Compound & Space group & System & Method & K0 [GPa] & observed \\
\hline
Co1 Cu2 Sn4 & C2/m, No. 12 & - & PBEsol & 99 & - \\
F8 In1 Na5 & R-3m, No. 166 & - & PBEsol & 37 & - \\
Au6 Bi1 Cd1 & Pmm2, No. 25 & - & PBEsol & 125 & - \\
Pb2AlTaO6 & P4/mmm & - & SevenNet-l3i5 (machine-learned potential) & 171 & - \\
B6 Mn2 Sc1 & Immm, No. 71 & - & SevenNet-l3i5 (machine-learned potential) & 171 & - \\
CaCN2 (calcium carbodiimide) & P63/mmc, No. 194 & - & r2SCAN & 76 & - \\
Li1 Rh1 Tl1 V1 & F-43m, No. 216 & in the LiTaRhTl lattice & r2SCAN & 105 & - \\
Y3O & P6322 & - & PBEsol & 70 & - \\
ordered In0.8Ga0.2Sb & I-4, No. 82 & - & r2SCAN & 45 & - \\
Li1 Te2 Yb1 & Fd-3m, No. 227 & - & PBEsol & 38 & - \\
WCo4 & I4/m & - & r2SCAN & 243 & - \\
Bi1 O3 V1 & R3c, No. 161 & - & PET-OMat-S (machine-learned potential) & 117 & Bi1 O3 V1 (Pm-3m): bulk modulus 165 GPa (synchrotron powder XRD on decompression in a diamond anvil cell) \\
Mo1 Nb2 Ni1 & P4/mmm, No. 123 & - & r2SCAN & 209 & - \\
Ta2TiGe & Cmcm & - & PBEsol & 182 & - \\
Sc2Ni6B & Fm-3m & - & PET-OMat-S (machine-learned potential) & 162 & - \\
RuCu5 & P4/mmm & - & PET-OMAD-S (machine-learned potential) & 173 & - \\
Mn4FePtNi4 & P4mm & - & MACE-MPA-0 (machine-learned potential) & 138 & - \\
Cu2Se (dicopper selenide) & Cmcm, No. 63 & - & PBEsol & 53 & - \\
NiSnCl6 (nickel(II) hexachlorostannate(IV)) & R-3, No. 148 & - & SevenNet-0 (machine-learned potential) & 20 & - \\
Cu2PbTe3 & Imm2 & at 2 GPa & PBEsol & 60 & - \\
Co4 Cr1 & I4/m, No. 87 & - & MACE-MPA-0 (machine-learned potential) & 217 & - \\
Fe3 Nb1 Ta2 & P4/mmm, No. 123 & - & PET-OMat-S (machine-learned potential) & 199 & - \\
Co2 Cr1 Mn5 Mo4 & C2/m, No. 12 & - & SevenNet-l3i5 (machine-learned potential) & 177 & - \\
ordered Ba0.75Sr0.25Po & Pm-3m, No. 221 & - & vdW-DF-C09 & 33 & - \\